Simulation summary

DFT (PBE) run on Ga₅AlAs₆ (P3m1), +0.8% uniaxial deformation along [11̄00] finished: energy relative to the unstrained cell = 0.474 meV/atom, uniaxial stress, positive in tension = 0.825 GPa
DFT (PBEsol) run on Cd₂SiMoO₇ (Cm), -2% uniaxial deformation along [010] finished: calculated band gap = 2.27 eV
DFT (PBE) run on Ni₆MoSi₆ (P6/mmm) finished: formation energy = -0.47 eV per atom
r2SCAN+rVV10 run on TaTe₂ (P6₃/mmc) finished: density of states within about 0.2 eV of the Fermi level = 0.729 states/eV per atom
DFT (PBE) run on MgCdGa₄O₈ (F4̄3m), biaxially strained by +2% in the (001) plane, cell otherwise fixed finished: calculated band gap = 1.90 eV
r2SCAN+D3(BJ) run on antifluorite Li2Se (Fm-3m) finished: bulk modulus = 37 GPa
DFT (PBEsol) run on AgIn (P3m1), +1.6% uniaxial deformation along [0001] finished: mean Fermi velocity = 9.336 10⁵ m/s, energy relative to the unstrained cell = 1.049 meV/atom, uniaxial stress, positive in tension = 0.627 GPa
CHGNet 0.3.0 (machine-learned potential) run on bcc In finished: volume = 28.1 Å³ per atom; vs expt.: In (I4/mmm): volume = 26.02 Å³/atom (diffraction)
GFN1-xTB (tight binding) run on Ge₅Si (Imm2), under uniaxial strain of -3% in the [100] direction, other dimensions fixed finished: lowest optical phonon at the zone centre (negative if imaginary) = 61.16 cm⁻¹
DFT-LDA run on NiP (Cmcm) finished: volume = 11.5 Å³ per atom; vs expt.: NiP (Pbca): volume = 12.72 Å³/atom (diffraction)
DFT (PBE) run on beta-Sn finished: lowest optical phonon at the zone centre (negative if imaginary) = 43.08 cm⁻¹
DFT (PBE) run on LiAgO (P4̄2m) finished: calculated band gap = 0.82 eV
DFT (PBE) run on NaAg2SbS4 (I-42m), at 6 GPa finished: density = 4.860 g/cm³, mean distance to the nearest neighbour = 2.467 Å, shortest distance from Ag to its first shell of neighbours = 2.544 Å, longest distance from Ag to its first shell of neighbours = 2.544 Å, change in volume = -19.73 %
DFT (PBEsol) run on RbScFeN₂ (P4̄m2) (remark: not the ground state) finished: density of states within about 0.2 eV of the Fermi level = 0.665 states/eV per atom, spin polarisation near the Fermi level = -64.92 %, largest spin moment on one atom = 2.130 μB
DFT (PBE) run on Cd₅S₂Se₃ (C2/m) finished: volume = 22.3 Å³ per atom
GFN1-xTB (tight binding) run on Cu (Fm3̄m) finished: shear modulus (Hill average) = 19.25 GPa, Young's modulus (Hill average) = 53.04 GPa, elastic constant C11 = 87.77 GPa, elastic constant C12 = 64.19 GPa, elastic constant C44 = 26.74 GPa; vs expt.: shear modulus = 48.3 GPa (293 K, 99.9% purity), Young's modulus = 117 GPa (bulk material), C11 = 168.3 GPa (fcc), C12 = 122.1 GPa (single crystal, 298 K), C44 = 75.4 GPa (single crystal, 298 K, adiabatic)
WC run on GdCu₅ (P6/mmm) finished: calculated band gap = 0.00 eV
DFT (PBEsol) run on BiFeO₃ (R3c), nonmagnetic calculation finished: volume = 10.8 Å³ per atom; vs expt.: BiFeO3 (R3c): volume = 12.46 Å³/atom (298 K, diffraction)
DFT (PBEsol) run on Cd₂ZnS₂Se (P3m1), +2.25% (0001) biaxial strain finished: volume = 24.6 Å³ per atom
DFT (PBEsol) run on AgAuSn (I4/mmm) finished: lattice constant a = 4.102 Å, lattice constant c = 14.06 Å, density = 11.89 g/cm³, mean distance to the nearest neighbour = 2.769 Å, shortest distance from Ag to its first shell of neighbours = 2.847 Å, longest distance from Ag to its first shell of neighbours = 3.101 Å
MACE-MPA-0+D3(BJ) (machine-learned potential) run on WS₂, 2D sheet, uniaxial strain εyy = +1%, y in-plane and ⊥ shortest lattice vector finished: energy relative to the unstrained cell = 1.346 meV/atom, uniaxial stress, positive in tension = 1.484 N/m
DFT (PBE) run on CeRhIn₅ (P4/mmm), -2.4% (001) biaxial strain finished: strain normal to the (001) plane = 1.950 %
DFT (PBEsol) run on TaAs (I4₁md) finished: lattice constant a = 3.433 Å, lattice constant c = 11.59 Å, density = 12.44 g/cm³, mean distance to the nearest neighbour = 2.597 Å; vs expt.: a = 3.437, c = 11.656 Å (NbAs type)
DFT (PBEsol) run on TiSnO₄ (Pmn2₁) finished: volume = 11.3 Å³ per atom